Calculated properties

Within r2SCAN+U with independent particles and HSE06's gap, at long wavelengths, orthorhombic SrV2O5 [Pmmn] (gap: HSE06, wavelength: 589, thickness: 500) is found to have a static refractive index in the independent-particle approximation of 1.98 and an IPA birefringence Δn(0) in the static limit of 0.142. Within r2SCAN meta-GGA, orthorhombic ErPtSi [Pnma] is found to have a V/N of 18 Å^3/atom. Within AFQMC on cohesion (with the RPA's size correction), rhombohedral Ca2InSbO6 [R3] is found to have an AFQMC cohesive energy of 4.963 eV/atom and a relative correlation contribution to the cohesive energy of 41 %. Within r2SCAN+rVV10, tetragonal Mg4TeSe3 [I-42m] is found to have a V/N of 28 Å^3/atom. Within r2SCAN meta-GGA, a (010)-oriented surface of orthorhombic ZrSnTe4 [Cmc2_1] is found to have a surface energy σ of 0.1 J/m². Within r2SCAN meta-GGA, orthorhombic As2S5 (arsenic(V) sulfide) [Fdd2] is found to have a ρ_calc of 2.43 g/cm³, a decomposition energy (negative if stable) of 47 meV/atom and a cohesive energy per atom of 3.00 eV/atom. Within the RPA on formation and cohesion (on r2SCAN's orbitals), MnNiSi [Pnma] is found to have a cohesive energy in the random-phase approximation of 4.15 eV/atom. In the lab, SbO(PO4) (C2/c) shows a volume of 12.35 Å³/atom (diffraction). Within r2SCAN meta-GGA, monoclinic SbO(PO4) [C2/c] is found to have a V/N of 12 Å^3/atom. Within r2SCAN+U, Li4Ni3Sn3Nb2O16 [Cm] is found to have a net magnetic moment μ of 0.0 Bohr magnetons per atom. Within r2SCAN meta-GGA, Mg4ZnO5 [C2/m] is found to have a K_0 of 171 GPa. Within r2SCAN meta-GGA, orthorhombic LuMnSn2 [Pbam] is found to have a shear modulus μ of 46 GPa and a Young modulus of 113 GPa. The (001) surface of HfVSi [P4/nmm] was studied in r2SCAN meta-GGA, where its work function φ equals 2.9 eV. Within r2SCAN meta-GGA, rhombohedral Na4(O2)3 [R3c] is found to have a V/N of 12 Å^3/atom. Measurements on NbPtGe (Pnma) find a band gap of 0 eV (metallic, no gap). orthorhombic NbPtGe [Pnma] was studied in PBEsol+DMFT at 600 K with a fixed double counting, paramagnetic, where its paramagnetic DMFT band gap equals 0.0 eV, its effective mass enhancement from dynamical mean-field theory equals 1.11, its DMFT Sommerfeld coefficient C_el/T per formula unit equals 4.7 mJ/(mol K²), its DMFT instantaneous local magnetic moment equals 1.757 μB and its local magnetic moment at long times in dynamical mean-field theory equals 0.17 μB. When ZnSO4·H2O (C2/c) is measured, the formation enthalpy is -310.6 kcal/mol for ZnSO4(H2O) (298 K). Within r2SCAN+rVV10, gunningite (ZnSO4·H2O) is found to have a formation energy from the elements of -1.5 eV/atom. monoclinic Sr3Ge4P6 [P2_1/m] was studied in r2SCAN meta-GGA, where its net magnetic moment μ equals 0.0 Bohr magnetons per atom.